Calculated properties

Calculations on CuSiO3 (Pmma) (-3% axial strain in the [010] direction) with PET-OMat-S+D3(BJ) (machine-learned potential) (remark: not the ground state) yield a V/N of 11.4 Å3/atom. In the lab, unstrained CuSiO3 (R-3) shows a volume of 15.50 Å³/atom (diffraction).
With SCAN, we obtain for Li3Tl intermetallic (Fm-3m) (+0.5% biaxial strain parallel to (111)) a V/N of 17.9 Å3/atom. As measured, unstrained Li3Tl (Fm-3m) has a volume of 18.55 Å³/atom (diffraction).
With PET-OMat-S (machine-learned potential), we obtain for AgGaSn intermetallic (Fmmm) a V/N of 21.7 Å3/atom.
With HISS, we obtain for Hg2Zn3STe4 (R3m) a V/N of 29.0 Å3/atom.
Calculations on LaWN3 (Cmcm) with DFT (LDA) yield a V/N of 14.7 Å3/atom.
With SevenNet-l3i5 (machine-learned potential), we obtain for B2 TiRu (Pm-3m) a V/N of 14.7 Å3/atom. As measured, it has a volume of 14.47 Å³/atom (diffraction).
Calculations on Ti4Al3 intermetallic (P6/mmm) with DFT-HSE06 yield a V/N of 16.1 Å3/atom.
Calculations on YAsO2F2 (P-4m2) with DFT (LDA) yield a V/N of 11.9 Å3/atom.
Calculations on Mg2Cu3As (magnesium copper arsenide) (R-3m) with DFT-PBEsol yield a V/N of 14.7 Å3/atom.
With WC, we obtain for Ag2PS4 (I-42m) a V/N of 23.1 Å3/atom.
With TM, we obtain for Al2PSb (P3m1) (+1.5% uniaxial strain along [11-20]) a V/N of 24.5 Å3/atom.
With DFT (LDA), we obtain for HfSi2GeS8 (Cmm2) a V/N of 18.5 Å3/atom.
With SevenNet-0 (machine-learned potential), we obtain for Ga2Al2Sb3P7 (Imm2) a V/N of 23.7 Å3/atom.
Calculations on CaCoAuGe2 (calcium cobalt gold germanide) (F222) with DFT-HSE06 (remark: doubtful) yield a V/N of 19.1 Å3/atom.
With r²SCAN+rVV10, we obtain for CdHgSTe (Pmm2) (+1.6% biaxial strain parallel to (001)) a V/N of 29.8 Å3/atom.
Calculations on ScNi2Al intermetallic (P63/mmc) with DFT-r2SCAN yield a V/N of 14.4 Å3/atom.